Computed values

At the DFT (PBE) level, Sc5N4P (I4/m) (+2.25% biaxial strain in the (001) plane) shows a density of states within about 0.2 eV of the Fermi energy of 0.061 states/eV per atom, a strain energy per atom of 14.07 meV per atom and an average in-plane stress (σ$_{xx}$ + σ$_{yy}$)/2 (tensile > 0) of 7.472 GPa.
According to DFT (PBEsol), rutile VO2 (P42/mnm) (-1.5% uniaxial strain along [001]) has an average strain perpendicular to the loading direction of 0.419 %.
According to Stillinger-Weber (force field), Hg2STe (P3m1) (-0.5% biaxial strain in the (0001) plane) (remark: without LO-TO splitting) has a highest phonon wavenumber at q = 0 (without LO–TO splitting) of 331 cm^-1.
According to PET-OMat-S (machine-learned potential), In2GaAlN4 (Cm) has a cell volume per atom of 13.5 A^3/atom.
At the DFT (PBEsol) level, tetragonal Lu$_2$CoAl$_8$ (P4/mmm) (at 3 gigapascals) shows a cell volume per atom of 16.5 A^3/atom.
At the r2SCAN meta-GGA level, Ta3Ag (P2/m) shows a mean first-shell distance at the Ta site of 3.015 Å.
According to rVV10, tetragonal CuSnO$_2$ (P4mm) has a formation energy from the elements of -0.96 eV/atom.
At the DFT (PBE) level, a 2D sheet of germanium(II) selenide (GeSe) shows a VBM depth below vacuum of 4.52 eV.
According to HSE06@PBE, a 2D sheet of ordered Cd$_{0.5}$Hg$_{0.5}$Br$_2$ has an electron affinity (EA) of 4.30 eV.
At the PET-OMat-S (machine-learned potential) level, hexagonal CaY$_2$SnS$_6$ (P$\bar{6}$m2) shows a cell volume per atom of 26.0 A^3/atom.
At the HSE06@PBE level, a 2D sheet of NbWReS$_6$ (in-plane uniaxial ε = +1%, ⊥ shortest lattice translation) (remark: doubtful: the step to a band edge, which was taken from another method's bands, may not hold here) shows a calculated band-gap energy of 1.82 eV.
At the DFT (PBE) level, wurtzite InSb (P63mc) (remark: doubtful) shows a C44 of 15.58 GPa, a Poisson's ratio (Voigt–Reuss–Hill average) of 0.296, an empirically predicted hardness H$_V$ of 2.703 GPa, a longitudinal wave velocity of the polycrystalline aggregate of 3.367 km/s, a polycrystalline shear wave velocity of 1.813 km/s and a θ$_D$^el of 182.4 K. In experiments on InSb (F-43m), the microindentation hardness is 220 kgf/mm², the longitudinal speed of sound is 3.59 km/s (293 K), the transverse speed of sound is 1.91 km/s (293 K) and the Debye temperature is 203 K (referred to 0 K). In experiments on InSb (sphalerite, F-43m), the Poisson's ratio is 0.27.
At the DFT (PBE) level, monoclinic TiPt$_2$NiSi$_4$ (Pm) shows a cell volume per atom of 14.8 A^3/atom.
According to PW91, TaNbAsP (Imm2) (-2.4% biaxial strain in the (100) plane, other dimensions held) (remark: doubtful: the k-mesh, or the interpolation on it, may be too coarse) has a density of states within about 0.2 eV of the Fermi energy of 0.137 states/eV per atom.
According to PBE+D3, tetragonal Ge$_2$CO$_2$ (I$\bar{4}$m2) (under biaxial strain of -3% in the (001) plane) has a strain energy per atom of 20.59 meV per atom and an average in-plane stress (σ$_{xx}$ + σ$_{yy}$)/2 (tensile > 0) of -9.061 GPa.
At the DFT (PBE) level, monoclinic BaNaAgSnSe$_4$ (C2) shows a cell volume per atom of 29.9 A^3/atom.
According to vdW-DF-cx, galena (lead monosulfide) has a B$_0$ of 58 GPa. When it is measured, the bulk modulus is 59.33 GPa (rock salt, single crystal, from stiffness constants).
At the SevenNet-0 (machine-learned potential) level, epsilon-tantalum(III) nitride (P$\bar{6}$2m) shows a cell volume per atom of 11.5 A^3/atom. When it is measured, the volume is 11.34 Å³/atom (diffraction).
At the DFT (PBE) level, orthorhombic Al$_3$GaSb$_2$As$_2$ (Fmm2) shows a calculated direct gap E$_g$,dir of 0.489 eV.
According to DFT (PBE), tetragonal SrCaSn$_2$O$_6$ (P4/mmm) (cell parameters taken from SrPbSn$_2$O$_6$) has a conduction-band effective mass of 0.13 m_e.
At the r2SCAN meta-GGA level, NiAs-type manganese monoantimonide (P6$_3$/mmc) shows a cell volume per atom of 21.6 A^3/atom. Measurements on MnSb (P63/mmc) find a volume of 21.42 Å³/atom (diffraction).
At the PBE+U level, rhombohedral BiFeO3 (R3c) (-1.5% biaxial strain in the (0001) plane) shows a total magnetic moment per atom of 0.00 Bohr magnetons per atom. In experiments on BiFeO3 (perovskite), the saturation moment per atom is 0.01 μB (in a saturating field, 5 K, weak ferromagnetism of canted antiferromagnet, epitaxial film, SQUID magnetometry).
At the GFN1-xTB (tight binding) level, a 2D sheet of NbSSe (remark: without LO-TO splitting) shows a highest phonon wavenumber at q = 0 (without LO–TO splitting) of 327 cm^-1.
According to DFT (PBEsol), cubic cesium silicofluoride (Cs$_2$SiF$_6$) (Fm$\bar{3}$m) (+1% axial strain in the [111] direction) has a calculated band-gap energy of 7.18 eV.